When BaSrTi2O6 in Fm-3m is calculated with DFT (PBEsol), the atomic volume is 12.2 A^3/atom.
When Nb2TaN3 in P-6m2 is calculated with DFT (PBEsol), the atomic volume is 10.6 A^3/atom.
We ran DFT (PBE) on HfTaNb2Si4 in Pmmm and found that its atomic volume is 16.3 A^3/atom.
When CuBr-V is calculated with DFT (PBEsol), the atomic volume is 19.4 A^3/atom. In experiments on CuBr (F-43m), the volume is 23.09 Å³/atom (diffraction).
When FeNi4 in C2/m (uniaxial strain ε = -0.8% along [100]) is calculated with CHGNet 0.3.0 (machine-learned potential), the atomic volume is 10.8 A^3/atom.
We ran MACE-MPA-0 (machine-learned potential) on BAl3N4 in P-43m and found that its atomic volume is 9.5 A^3/atom.
We ran DFT (PBE) on TiSiO4 in Pmma and found that its atomic volume is 20.8 A^3/atom.
When CoPt2Ni2Si4 in P3m1 (uniaxial strain ε = -1% along [0001]) is calculated with DFT (PBE), the atomic volume is 14.3 A^3/atom.
We ran DFT (LDA) on B2 RuNb in Pm-3m and found that its atomic volume is 15.2 A^3/atom. Experimentally, RuNb (Pm-3m) has a volume of 16.14 Å³/atom (diffraction).
We ran PET-OMAD-S (machine-learned potential) on ZrNbCN in P4/mmm and found that its atomic volume is 11.5 A^3/atom.
When GeZnTe2 in I4/mcm is calculated with PET-OMAD-S (machine-learned potential), the atomic volume is 24.2 A^3/atom.
When NaInO2 in R-3m is calculated with PET-OMat-S (machine-learned potential), the atomic volume is 15.8 A^3/atom.
We ran DFT (PBEsol) on MgSnAs2 in R3m (+0.75% uniaxial strain along [11-20]) and found that its atomic volume is 27.6 A^3/atom.
We ran DFT (PBEsol) on Tl2BiSbSe4 in C2/m (+1% (010) biaxial strain) and found that its atomic volume is 28.5 A^3/atom.
When Sr2NbTiO6 in P4/mmm (+3% (100) biaxial strain) is calculated with PET-OMAD-S (machine-learned potential), the atomic volume is 13.0 A^3/atom.
When InAs in P4/mmm is calculated with PBEsol+D3(BJ), the atomic volume is 22.0 A^3/atom. Experimentally, InAs (F-43m) has a volume of 27.79 Å³/atom (diffraction).
When GaSb3Se2Te4 in Cm is calculated with DFT (PBEsol), the atomic volume is 28.7 A^3/atom.
We ran TPSS on BaSrZr2O6 in P4/mmm and found that its atomic volume is 14.7 A^3/atom.
We ran DFT (PBEsol) on TiSi2O6 in C2 (+0.5% (100) biaxial strain) and found that its atomic volume is 14.9 A^3/atom.
When ScGa2PO7 in Cm (uniaxial strain ε = +0.75% along [010]) is calculated with DFT (LDA), the atomic volume is 11.5 A^3/atom.
We ran SevenNet-l3i5 (machine-learned potential) on PbTiO2Te in Pmm2 and found that its atomic volume is 21.6 A^3/atom.
We ran DFT (LDA) on ordered Zr0.5Ti0.5N in P-6m2 (+0.75% (0001) biaxial strain) and found that its atomic volume is 10.4 A^3/atom.
When Co2NBr in P3m1 is calculated with DFT (PBEsol) (remark: doubtful), the atomic volume is 13.5 A^3/atom.
We ran PET-MAD-S 1.6 (machine-learned potential) on LaNiLi in P-62m and found that its atomic volume is 20.1 A^3/atom.
We ran PET-MAD-S 1.6 (machine-learned potential) on Hf4CN3 in Cmmm (-1% (001) biaxial strain) and found that its atomic volume is 11.7 A^3/atom.
When La2Sc2SnSi in I4mm (-0.5% (001) biaxial strain) is calculated with MACE-MPA-0 (machine-learned potential), the atomic volume is 27.1 A^3/atom.
When PdNi2Si3 in P4mm (uniaxial strain ε = -2% along [100]) is calculated with DFT (LDA), the atomic volume is 12.0 A^3/atom.
We ran DFT (PBEsol) on MgW in Cmmm (-3% biaxial strain in the (010) plane) and found that its atomic volume is 16.0 A^3/atom. In experiments on unstrained MgW (P2/c), the volume is 32.58 Å³/atom (diffraction).
We ran DFT (r2SCAN) on AgCuAl2 in P2/m (+1.2% (001) biaxial strain) and found that its atomic volume is 15.0 A^3/atom.
When TiIn in P4/mmm is calculated with DFT (r2SCAN), the atomic volume is 19.0 A^3/atom.
We ran LAK on Ti6VC2N5 in R3m (+1.5% (0001) biaxial strain) and found that its atomic volume is 10.0 A^3/atom.
When Ga2S3 in R-3c is calculated with DFT (PBE), the atomic volume is 18.7 A^3/atom. In experiments on Ga2S3 (Cc), the volume is 21.34 Å³/atom (294 K, diffraction).